Simulation summary

Q: What does PBEsol give for cubic argentous oxide?
A: The mean atomic volume is 17 Å³/atom.
In the lab, it shows a volume of 17.50 Å³/atom (diffraction).

Q: What does PET-OMAD-S (machine-learned potential) give for tantalum hafnium vanadium carbide (TaHf2VC2) (space group Cm, #8) (remark: without LO-TO splitting)?
A: The top zone-centre optical mode is 665 cm-1.

Task: estimate the GFN1-xTB (tight binding) result for indium gallium aluminum phosphide (In3Ga2AlP6) (space group Cm, #8) (+2% axial strain along [100] at fixed cross-section).
Answer: strain energy per atom 3.781 meV/atom and uniaxial stress (+ tensile, − compressive) 2.495 GPa

Task: estimate the PET-OMAD-S (machine-learned potential) result for lanthanum scandium silicide (La2Sc2Si3) (space group P-6m2, #187) (remark: without LO-TO splitting).
Answer: top zone-centre optical mode 359 cm-1

Q: What does revTPSS give for CuCr2O4 (space group Fd-3m)?
A: The magnetic moment is 0.7 μ_B/atom.
As measured, CuCr2O4 (spinel) has a saturation moment per atom of 0.103 μB (4.2 K, at 10 kOe).

Task: estimate the GFN1-xTB (tight binding) result for C5Si9 (space group R3m, #160) (remark: doubtful: it relaxed to a cell whose proportions differ from the given one's by over 8%).
Answer: mean atomic volume 14 Å³/atom

Task: estimate the PBE+D3(BJ) result for Ga4TeSe2S (space group P3m1).
Answer: CBM effective mass 0.12 mₑ

Q: What does MACE-MPA-0 (machine-learned potential) give for ordered Sr0.5Ca0.5ZrO3 (space group P4/mmm, #123)?
A: The elastic stiffness coefficient c11 is 319.0 GPa, the elastic stiffness coefficient c12 is 80.89 GPa, the elastic stiffness coefficient c13 is 77.76 GPa, the elastic stiffness coefficient c33 is 322.0 GPa and the elastic stiffness coefficient c44 is -5.68 GPa.

Task: estimate the PBEsol result for YTaO4 (yttrium orthotantalate) (space group P2_1/c, #14).
Answer: E_f -3.3 eV/atom
When YTaO4 (M' monoclinic, P2/c) is measured, the formation enthalpy is -2067 kJ/mol, or -3.571 eV/atom (powder, 298 K, oxide melt solution calorimetry with literature oxide enthalpies).

Q: What does r2SCAN give for a two-dimensional structure of MoSSe (in-plane ε_xx = ε_yy = +1%) (remark: without LO-TO splitting)?
A: The top zone-centre optical mode is 436 cm-1.

Task: estimate the PBEsol result for rhombohedral germanium(II) telluride (ε_biax = -0.8% in the (10-10) plane) (remark: without LO-TO splitting).
Answer: top zone-centre optical mode 119 cm-1
Experiment gives unstrained GeTe (rhombohedral, R3m) a highest zone-centre phonon of 122 cm⁻¹ (A1 mode, Raman).

Q: What does PBEsol give for HfZrWC (space group P-6m2) (-2% uniaxial strain along [0001])?
A: The mean atomic volume is 16 Å³/atom.